DFT results

When FeYGe$_3$ in I4mm, no. 107 is calculated with r2SCAN, the volume is 17.7 Å³/atom.
We ran r2SCAN on NpMg$_2$Na$_3$Se$_6$ in C2/m, no. 12 and found that its volume is 23.7 Å³/atom.
We ran r2SCAN on Pd7Al3 in C2/m and found that its volume is 14.4 Å³/atom.
We ran r2SCAN on Ni9InAl2 in P4/mmm and found that its volume is 11.5 Å³/atom.
We ran r2SCAN on SrCu4Ga6 in P-6m2 and found that its volume is 16.2 Å³/atom.
We ran r2SCAN on Au$_8$PtPd$_2$ in C2/m, no. 12 and found that its volume is 16.8 Å³/atom.
We ran r2SCAN on PmNaS$_2$ in R$\bar{3}$m, no. 166 and found that its volume is 24.1 Å³/atom.
We ran r2SCAN on CuIrTi$_2$ in Fm$\bar{3}$m, no. 225 and found that its volume is 14.6 Å³/atom.
We ran r²SCAN+rVV10 on Cs6Au2H3Cl in C2/m and found that its volume is 35.0 Å³/atom.
We ran r2SCAN on FeNb$_4$Si in I422, no. 97 and found that its volume is 16.2 Å³/atom.
When Ta$_4$Hf$_2$Ge$_3$C$_3$ in C2/c, no. 15 is calculated with r2SCAN, the volume is 14.6 Å³/atom.
When SnCrGaO$_6$ in P4$_2$nm, no. 102 is calculated with r²SCAN+U, the volume is 10.4 Å³/atom.
When Y3GeS6 in Cmc21 is calculated with r2SCAN, the volume is 23.3 Å³/atom.
We ran r²SCAN+U on MnFrF$_3$ in Pm$\bar{3}$m, no. 221 and found that its volume is 16.9 Å³/atom.
When MnV(P2O7)2 in P1 is calculated with r²SCAN+U, the volume is 12.7 Å³/atom.
When HfPd$_2$Te$_3$ in P2$_1$/m, no. 11 is calculated with r²SCAN+rVV10, the volume is 25.5 Å³/atom.
When Sn$_2$IrNi in Pnnm, no. 58 is calculated with r2SCAN, the volume is 18.4 Å³/atom.
When PdSc$_6$As$_2$Se$_3$ in C2/m, no. 12 is calculated with r2SCAN, the volume is 20.4 Å³/atom.
We ran r2SCAN on Zr6PtSb2 in P-62m and found that its volume is 22.0 Å³/atom.
When TlPdY in P$\bar{6}$2m, no. 189 is calculated with r2SCAN, the volume is 22.1 Å³/atom. Experiment gives it a volume of 21.67 Å³/atom (diffraction).
We ran r2SCAN on Au$_3$P$_{11}$ in Cm, no. 8 and found that its volume is 19.8 Å³/atom.
We ran r2SCAN on Fe$_4$PrB$_4$ in P4$_2$/n, no. 86 and found that its volume is 11.0 Å³/atom.
When CuRhLaP$_2$ in I$\bar{4}$m2, no. 119 is calculated with r2SCAN, the volume is 16.6 Å³/atom.
When CrHfSi in P$\bar{6}$2m, no. 189 is calculated with r2SCAN, the volume is 15.6 Å³/atom.